First-principles data

## ordered Ge<sub>0.25</sub>Si<sub>0.75</sub> [P2<sub>1</sub>/m]
TPSS results
computed lowest direct bandgap: 0.362 eV

## PbTe [P6<sub>3</sub>/mmc], (010) facet, thickness t = 15.5 Å
revTPSS results
computed lowest direct bandgap: 0.490 eV
lab value: bulk PbTe (rocksalt, Fm-3m): smallest direct gap = 0.32 eV (300 K)

## Cs<sub>2</sub>HF [R-3m], (11-20) facet, thickness t = 8.8 Å
HSE06@PBE results
computed lowest direct bandgap: 3.169 eV

## Ga<sub>2</sub>Te<sub>3</sub> [Cc], (010) facet, thickness t = 6.4 Å
PBE+D3 results
computed lowest direct bandgap: 0.848 eV

## LiAlO2 [P41212], (001) surface, 14.1 Å film
DFT-HSE06 results
computed lowest direct bandgap: 5.538 eV

## 2H-WTe2 [P63/mmc], sheet, 2 layers
rev-vdW-DF2 results
computed lowest direct bandgap: 1.040 eV

## SrCa<sub>2</sub>F<sub>6</sub> [I4/mmm], (100) facet, thickness t = 5.9 Å
DFT-PBEsol results
computed lowest direct bandgap: 5.379 eV

## WMoSe3Te [P2/m], sheet, 2 layers
DFT (LDA) results
computed lowest direct bandgap: 1.199 eV

## InAlS<sub>3</sub> [Cm], isolated sheet, 1L
HSE06@PBE results
computed lowest direct bandgap: 2.932 eV

## Ge2SiC [P3m1], (11-20) surface, 3.5 Å film
DFT-PBEsol results
computed lowest direct bandgap: 0.459 eV

## NaLiAl<sub>2</sub>O<sub>4</sub> [C2/m], (010) facet, thickness t = 4.3 Å
HSE06@PBE results
computed lowest direct bandgap: 4.056 eV

## theta-Al2O3 [C2/m], (100) surface, 11.4 Å film
HSE06@PBE results
computed lowest direct bandgap: 6.497 eV
lab value: bulk Al2O3 (α, R-3c): band gap = 8.7 eV (single crystal)

## InGa<sub>2</sub>As<sub>3</sub> [Cmc2<sub>1</sub>], (110) facet, thickness t = 12.0 Å
DFT-PBE results
computed lowest direct bandgap: 0.993 eV

## Sb<sub>2</sub>Te<sub>3</sub> [R-3m], isolated sheet, 1L
LDA (VWN) results
computed lowest direct bandgap: 0.833 eV

## Ge2SeTe [P21/m], sheet, 1 layer
rev-vdW-DF2 results
computed lowest direct bandgap: 0.701 eV

## SrBiS2F [P4/nmm], sheet, 1 layer
r²SCAN+rVV10 results
computed lowest direct bandgap: 1.110 eV
lab value: SrBiS2F (P4/nmm): optical gap = 1.07 eV (at an unstated temperature, by optical absorption, on a powder)